{"formula": "KFeBr3", "sg": "Pnma", "xc": "r²SCAN+U+rVV10", "formation energy [eV/atom]": -1.32}
{"formula": "MgIn2Sn5", "sg": "Imm2", "xc": "r2SCAN meta-GGA", "formation energy [eV/atom]": 0.11}
{"formula": "Cu6AgGa6", "sg": "Immm", "xc": "r2SCAN meta-GGA", "formation energy [eV/atom]": -0.06}
{"formula": "ordered Cs0.5Rb0.5Te0.5Se0.5", "sg": "P3m1", "xc": "r²SCAN+rVV10", "formation energy [eV/atom]": -1.07}
{"formula": "Ba5Er8Zn4O21", "sg": "I4/m", "xc": "r2SCAN meta-GGA", "formation energy [eV/atom]": -3.21}
{"formula": "BaAg4Al6", "sg": "P-6m2", "xc": "r2SCAN meta-GGA", "formation energy [eV/atom]": -0.16}
{"formula": "SrZnPBr", "sg": "R-3m", "xc": "r²SCAN+rVV10", "formation energy [eV/atom]": -1.37}
{"formula": "Fr2PoCl6", "sg": "Fm-3m", "xc": "r²SCAN+rVV10", "formation energy [eV/atom]": -1.68}
{"formula": "MnNiPdAu", "sg": "I-4m2", "xc": "r2SCAN meta-GGA", "formation energy [eV/atom]": -0.23}
{"formula": "Ba3GaSn2O9", "sg": "P-3m1", "xc": "r2SCAN meta-GGA", "formation energy [eV/atom]": -2.35}
{"formula": "Ca2AuZnSn2", "sg": "P-6m2", "xc": "r2SCAN meta-GGA", "formation energy [eV/atom]": -0.64}
{"formula": "V4MoCr5", "sg": "P4/mmm", "xc": "r2SCAN meta-GGA", "formation energy [eV/atom]": 0.04}
{"formula": "C20H16Cd2N10O16", "sg": "P-1", "xc": "r²SCAN+rVV10", "formation energy [eV/atom]": -0.35}
{"formula": "KBiMgBr6", "sg": "P312", "xc": "r²SCAN+rVV10", "formation energy [eV/atom]": -1.37}
{"formula": "C6H16N6O6", "sg": "P21/c", "xc": "r²SCAN+rVV10", "formation energy [eV/atom]": -0.57}
{"formula": "Zr6FeIn2", "sg": "P-62m", "xc": "r2SCAN meta-GGA", "formation energy [eV/atom]": -0.24}
{"formula": "CuAs2O6", "sg": "C2/c", "xc": "r2SCAN meta-GGA", "formation energy [eV/atom]": -1.13}
{"formula": "Cs3Gd2Cl9", "sg": "P-3m1", "xc": "r²SCAN+rVV10", "formation energy [eV/atom]": -2.58}
{"formula": "Ag3Sn5P6", "sg": "I-43m", "xc": "r2SCAN meta-GGA", "formation energy [eV/atom]": -0.04}
{"formula": "Y4BeI5", "sg": "C2/m", "xc": "r²SCAN+rVV10", "formation energy [eV/atom]": -1.16}
{"formula": "CuAu5Ge", "sg": "C2/c", "xc": "r2SCAN meta-GGA", "formation energy [eV/atom]": 0.07}
{"formula": "YSc2MgN", "sg": "P4/mmm", "xc": "r2SCAN meta-GGA", "formation energy [eV/atom]": -0.86}
{"formula": "NaCeF4", "sg": "I41/amd", "xc": "r²SCAN+U", "formation energy [eV/atom]": -3.95, "experiment": "NaCeF4 (alloy, P-6): formation enthalpy = -2306 kJ/mol, or -3.984 eV/atom (298 K, oxide melt solution calorimetry)"}
{"formula": "Rb3Cd2NiCl9", "sg": "P-3m1", "xc": "r²SCAN+U+rVV10", "formation energy [eV/atom]": -1.67}